First-principles data

crystal & space group & case & functional & remark & result & measured \\
\hline
Ti$_{2}$Sn$_{2}$S$_{7}$Se & P3m1, No. 156 & - & PBE+D3(BJ) & - & average volume per atom 21 Å3/atom & - \\
Nb2CN & P4/nmm & -1.6% uniaxial strain along [001] & PBE & - & average volume per atom 11 Å3/atom & - \\
BST50 & Cm, No. 8 & -1.5% axial strain in the [010] direction & SevenNet-0+D3(BJ) (machine-learned potential) & - & average volume per atom 13 Å3/atom & - \\
KScZr$_{2}$O$_{6}$ (potassium scandium zirconium oxide) & Amm2, No. 38 & - & r2SCAN & - & harmonic average of the effective mass of holes over crystal directions 1.795 m₀ & - \\
germanium dioxide & I4$_{1}$/amd, No. 141 & - & revPBE & - & calculated E$_{g}$^dir 2.971 eV & GeO2 (rutile, P42/mnm): band gap 4.68 eV (10 K, optical absorption) \\
Ga2O3 & R-3 & +1.2% uniaxial strain along [0001] & PBE & - & calculated band-gap energy 2.7 eV & unstrained Ga2O3 (β, C2/m): band gap 4.85 eV \\
MoIr & R-3m & - & WC & doubtful: it includes the strain energy of another functional's geometry & total energy with respect to the P-3m1 structure -225.9 meV atom⁻¹ & - \\
Ba$_{2}$TiSnO$_{6}$ (barium titanium tin oxide) & P4mm, No. 99 & (001) in-plane biaxial strain of -2% & PET-OMAD-S (machine-learned potential) & - & average volume per atom 13 Å3/atom & - \\
calcite-type gallium borate & - & (0001) in-plane biaxial strain of -3% & PET-OMat-S (machine-learned potential) & - & average volume per atom 9 Å3/atom & unstrained GaBO3 (R-3c): volume 8.53 Å³/atom (100 K, diffraction) \\
cubic perovskite cesium calcium fluoride & - & +2% biaxial strain in (001), no Poisson relaxation & PBE0@PBE & - & calculated band-gap energy 10.0 eV & - \\
Sr-Zn-Bi compound Sr$_{2}$ZnBi$_{2}$ & Ibam, No. 72 & - & PET-MAD-S 1.6 (machine-learned potential) & - & average volume per atom 34 Å3/atom & - \\
GaAlPAs & Pmm2, No. 25 & (001) in-plane biaxial strain of +0.5% & MACE-MPA-0 (machine-learned potential) & - & elastic strain energy 0.374 meV atom⁻¹; mean biaxial stress (tension positive) 0.539 GPa & - \\
spinel magnesium thioaluminate & - & - & HSE03 & - & calculated E$_{g}$^dir 3.312 eV & MgAl2S4 (Pnma): band gap 4.33 eV (single crystal, 13 K, optical absorption) \\
antifluorite potassium hexachloroplatinate & - & - & PBE & - & average volume per atom 28 Å3/atom & volume 25.24 Å³/atom (120 K, diffraction) \\
MgZnO2 & Cm & - & rigid-ion Morse (force field) & - & average volume per atom 12 Å3/atom & - \\
TaWMo2Se8 & Pmm2 & - & PW91 & doubtful & DOS within ~0.4 eV of E$_{F}$ 0.274 states/eV per atom & - \\
ordered Sb$_{2}$Se$_{1.5}$Te$_{1.5}$ & Pmn2$_{1}$, No. 31 & (010) in-plane biaxial strain of -0.5% & PBE+D3(BJ) & - & calculated E$_{g}$^dir 0.441 eV & - \\
Sn$_{2}$SiGe$_{3}$ & P3m1, No. 156 & (0001) in-plane biaxial strain of -1.5% & PBEsol & - & elastic strain energy 6.011 meV atom⁻¹; mean biaxial stress (tension positive) -2.355 GPa & - \\
cadmium thiogallate & Fd-3m, No. 227 & - & PBE & doubtful: it includes the strain energy of another functional's geometry & E$_{form}$ -0.5 eV per atom & - \\
Pb5CdTe6 & C2/m & +4.5% uniaxial strain along [010] & PBE & - & elastic strain energy 8.768 meV atom⁻¹; stress along the uniaxial loading direction (positive for tension) 1.795 GPa & - \\
Pt$_{2}$ZrTiS$_{8}$ (platinum zirconium titanium sulfide) & - & 2D form, in the Hf$_{2}$ZrTiS$_{8}$ lattice & PBE & - & E$_{vac}$ − E$_{CBM}$ 5.6 eV & - \\
Hf$_{2}$TiN$_{3}$ (hafnium titanium nitride) & Immm, No. 71 & (001) in-plane biaxial strain of -1.6% & PBE & - & longest Hf bond length in the first coordination shell 2.257 angstrom; strain along the (001) plane normal 1.201 % & - \\
wurtzite gallium arsenide & - & - & GW (G0W0@PBE) & - & calculated E$_{g}$^dir 0.933 eV & GaAs (zincblende, F-43m): band gap 1.43 eV \\
Sb$_{2}$FeGaO$_{6}$ & R3, No. 146 & - & revPBE & - & maximum atom-resolved spin moment 3.915 μB & - \\